Calculated properties

1. intermetallic Nb5Cd (Cmmm): PET-MAD-S 1.6 (machine-learned potential) lowest optical phonon frequency at Γ (imaginary shown as negative) 67.10 cm^-1
2. calcium carbide-II (C2/c): PBEsol Debye characteristic temperature from elastic data 375.1 K
3. scandium niobate (P-4m2): evGW0@r2SCAN calculated direct band gap 3.509 eV; vs expt.: ScNbO4 (monoclinic wolframite-type, P2/c): band gap = 4.8 eV (powder, UV-vis diffuse reflectance)
4. MnFe5Pd2 (I4/mmm): PET-OMat-S (machine-learned potential) (remark: without LO-TO splitting) highest Γ-point phonon frequency 283 cm^-1